GW (G0W0 from PBEsol) gives cubic BAs [F-43m] a calculated smallest direct gap of 4.108 eV. In experiments on it, the smallest direct gap is 4.12 eV (zinc blende, 300 K, spectroscopic ellipsometry).

HSE12+SOC predicts that SnGeSi [C2/m, no. 12] has a calculated smallest direct gap of 0.988 eV.

hybrid DFT (HSE06) gives antifluorite Ca2Si (uniaxially strained by +4.5% along [001]) a calculated smallest direct gap of 0.937 eV. As measured, unstrained Ca2Si (Pnma) has a band gap of 0.9 eV (298 K).

DD-r2SCANH predicts that Hf3GeO8 [Immm, no. 71] has a calculated smallest direct gap of 4.971 eV.

hybrid DFT (HSE06) gives the potassium scandium selenide KScSe2 [R-3m, no. 166] a calculated smallest direct gap of 3.131 eV.

hybrid DFT (HSE06) gives A-type Y2O3 [P-3m1] (+2.4% biaxial strain in the (0001) plane) a calculated smallest direct gap of 5.979 eV. In experiments on unstrained Y2O3 (Ia-3), the band gap is 5.6 eV (approximate value).

HSE06+D3(BJ) predicts that the scandium sulfide Sc2S3 [P-3m1, no. 164] has a calculated smallest direct gap of 3.333 eV. Experimentally, Sc2S3 (Fddd) has a band gap of 2.8 eV.

DD-RSH-CAM gives Ge3N4 [I-43d, no. 220] a calculated smallest direct gap of 4.063 eV.

hybrid DFT (HSE06) gives CsRbLi2I4 [Imm2] a calculated smallest direct gap of 4.593 eV.

QSGW predicts that Al3InAsSb3 [Cm, no. 8] has a calculated smallest direct gap of 1.400 eV.

hybrid DFT (HSE06) predicts that YSbO2F2 [P-4m2] has a calculated smallest direct gap of 3.667 eV and a median energy of the optical transitions of 7.899 eV.

M06-SX gives TiZrHfBa3O9 [P3m1, no. 156] ((0001)-plane biaxial strain: +1%) a calculated smallest direct gap of 4.781 eV.